First-principles data

Crystal	Symmetry	System	measured	Method	Remark	Result
AlGaMn	P42/mmc	neutral Mn on the Al site (Mn_Al), 24-atom supercell	-	DFT (r2SCAN)	-	electronic DOS in a window of about ±0.4 eV centered on the Fermi energy 0.474 states/eV per atom; near-EF spin polarization -25.48 %; largest on-site spin moment 3.784 μB
hexagonal TaB2	-	Au-on-Ta substitution (Au_Ta), substitution level 1/24	-	DFT (PBEsol)	-	electronic DOS in a window of about ±0.4 eV centered on the Fermi energy 0.301 states/eV per atom
Sn2ZrSc3N2	P3m1	Nb-on-Zr substitution (Nb_Zr), substitution level 1/4	-	DFT (PBEsol)	-	electronic DOS in a window of about ±0.4 eV centered on the Fermi energy 0.381 states/eV per atom
Ba2Zn2GeSn	P-6m2	-	-	BEEF-vdW	-	electronic DOS in a window of about ±0.4 eV centered on the Fermi energy 0.372 states/eV per atom
ordered V3W0.5Mo0.5	P4/mmm	neutral vanadium vacancy (Vac_V) (site 3 of 3), 32-atom supercell	-	DFT (r2SCAN)	-	electronic DOS in a window of about ±0.4 eV centered on the Fermi energy 1.242 states/eV per atom
Sn4InCu3Sr2	P-4m2	Li-on-Cu substitution (Li_Cu) (5-fold site), substitution level 1/12	-	r²SCAN+SOC	-	electronic DOS in a window of about ±0.4 eV centered on the Fermi energy 0.313 states/eV per atom
hexagonal SnFe3	-	-	ordered moment 2.2 μB (for Fe, saturation magnetisation)	r²SCAN+rVV10	-	electronic DOS in a window of about ±0.4 eV centered on the Fermi energy 0.533 states/eV per atom; near-EF spin polarization -30.86 %; largest on-site spin moment 2.765 μB
inverse Heusler CoMn2Sb	-	neutral Mn on the Sb site (Mn_Sb), 32-atom supercell	-	r²SCAN+rVV10	doubtful: the run may have ended in a false, metastable or unconverged electronic or spin state	electronic DOS in a window of about ±0.4 eV centered on the Fermi energy 0.605 states/eV per atom; near-EF spin polarization -41.07 %; cell spin magnetic moment 75.03 μB; largest on-site spin moment 3.900 μB
Ni5Pt5Co2	C2/m	-	-	DFT (PBEsol)	-	electronic DOS in a window of about ±0.4 eV centered on the Fermi energy 1.304 states/eV per atom; near-EF spin polarization -37.76 %; largest on-site spin moment 1.897 μB
Cu2SiTe4	P-42m	-	-	DFT (r2SCAN)	-	electronic DOS in a window of about ±0.4 eV centered on the Fermi energy 0.652 states/eV per atom
filled β-Mn-type Ni2Mo3N	-	S-on-N substitution (S_N), substitution level 1/4	-	hybrid DFT (HSE06)	-	electronic DOS in a window of about ±0.4 eV centered on the Fermi energy 0.431 states/eV per atom
Hf2Al2Ti2C5	R-3m	B-on-C substitution (B_C) (5-fold site), substitution level 1/15	-	HSE03	-	electronic DOS in a window of about ±0.4 eV centered on the Fermi energy 0.151 states/eV per atom
RuTiSi	Pnma	-	-	r²SCAN+rVV10	-	electronic DOS in a window of about ±0.4 eV centered on the Fermi energy 0.442 states/eV per atom
RhIrTi4	P4/mmm	-	-	HSE12s	-	electronic DOS in a window of about ±0.4 eV centered on the Fermi energy 0.359 states/eV per atom
Hf3Ti2Pt3	P63/mcm	neutral B interstitial, 32-atom cell	-	DFT (r2SCAN)	-	electronic DOS in a window of about ±0.4 eV centered on the Fermi energy 0.821 states/eV per atom
SnMo3S6Se2	P3m1	Ge-on-Sn substitution (Ge_Sn), substitution level 1/4	-	vdW-DF2	doubtful: the average over energy may be far from the value at the Fermi level itself, and can even change the other way	electronic DOS in a window of about ±0.4 eV centered on the Fermi energy 0.095 states/eV per atom